GGA-PBEsol predicts that a neutral Ag vacancy in W3Ag (Pm-3m) (32-atom cell) has a mean outward shift of the defect site's first shell of neighbours of -0.049 Å and a largest shift of a host atom of 0.049 Å.
revTPSS predicts that the (110) face of AsGa (6.0 Å film) has an ionization potential of 5.0 eV. In the lab, it shows an ionisation energy of 5.47 eV (single crystal, (110) face, cleaved surface, photoelectric yield spectra).
GGA-PBEsol gives a (101) film of MnGa (about 9 Å thick ({111} on the underlying cubic axes)) a density of states within about 0.2 eV of the Fermi level of 0.693 states/eV per atom, a spin polarisation near the Fermi level of -30.03 % and a largest spin moment on one atom of 3.073 μB.
PET-OMat-S (machine-learned potential) predicts that the (10-10) face of AuCuSn<sub>2</sub> (P-3m1) (3.7 Å film) has a surface energy of 0.6 J/m2.
RPBE predicts that ordered AlAs<sub>0.5</sub>P<sub>0.5</sub> (P-4m2) has an energy of mixing from AlAs and AlP in the F-43m structure of 8.196 meV/atom.
vdW-DF-C09 predicts that a 2D slab of Ge<sub>2</sub>SbScSe<sub>5</sub> (P3m1) (1 layer) (remark: doubtful) has an ionization potential of 5.0 eV.
PET-MAD-S 1.6 (machine-learned potential) predicts that CNZr<sub>3</sub> (R3c) has a bulk modulus of 164 GPa.
revPBE gives ordered In<sub>2.5</sub>Al<sub>0.5</sub>N<sub>2</sub>As (Cm) a calculated gap between filled and empty levels of 0.074 eV.
GGA-PBEsol gives the (010) face of ordered NiGe<sub>0.5</sub>Si<sub>0.5</sub> (P2<sub>1</sub>/m) (8.5 Å film) a surface energy of 1.9 J/m2.
GGA-PBE predicts that BaCuZnAs2 (I-4m2) has an elastic constant C33 of 54.41 GPa, an elastic constant C44 of 25.71 GPa and a Poisson's ratio (Hill average) of 0.315.
GGA-PBE predicts that the (100) face of Ni<sub>6</sub>Pt (C2/m) (15.0 Å film) has a work function of 4.2 eV.
TPSS gives ordered AlAs<sub>0.25</sub>Sb<sub>0.75</sub> (Cm) a hole mass (harmonic mean over directions) of 0.213 m_e.
GGA-PBEsol predicts that the (110) surface of CoAuAgGa (P4mm) (4.1 Å film) has a work function of 4.7 eV.
GGA-PBE gives the (001) face of rock-salt PbTe (19.7 Å film) an electron affinity of 3.6 eV. Experimentally, PbTe (Fm-3m) has an electron affinity of 4.6 eV (photoemission).
GGA-PBEsol predicts that a neutral W vacancy (site 2 of 2) in a sheet of NbS<sub>3</sub>Se<sub>3</sub>W<sub>2</sub> (27-atom cell, from the pure elements) has a formation energy of 5.3 eV.
LDA predicts that the neutral Ga self-interstitial in AsBiGa<sub>2</sub> (R3m) (28-atom cell) has a largest shift of a host atom of 0.125 Å.
GGA-PBE predicts that the (010) face of InN<sub>3</sub>ScY (Imm2) (7.1 Å film) has a surface energy of 0.9 J/m2.
GGA-PBE gives the (001) face of bcc Fe (5.7 Å film) a magnetic moment of 2.7 μB/atom.
r²SCAN gives tetragonal perovskite O<sub>3</sub>SrZr a calculated band gap of 4.2 eV.
PET-OMat-S (machine-learned potential) predicts that Si substituting for P in Cl<sub>3</sub>PY<sub>2</sub> (P4/mmm) (1 in 4) has a substitution energy of 2.1 eV.
GGA-PBE predicts that the neutral Ga self-interstitial in Ga<sub>3</sub>PSb<sub>2</sub> (P3m1) (24-atom cell, from the pure elements) (remark: doubtful: it includes the strain energy of another functional's geometry) has a formation energy of 1.9 eV.
revPBE gives ordered Sn<sub>1.5</sub>Ge<sub>1.5</sub>N<sub>4</sub> (Pm) a calculated band gap of 0.8 eV.
LDA predicts that a 2D slab of MnSe<sub>3</sub>Ti (R3m) (2 layers) (remark: not the ground state) has a magnetic moment of 0.9 μB/atom.
MACE-MPA-0 (machine-learned potential) predicts that Mo<sub>2</sub>Nb<sub>2</sub>W (Fmm2) (remark: without LO-TO splitting) has a highest zone-center phonon of 233 cm-1.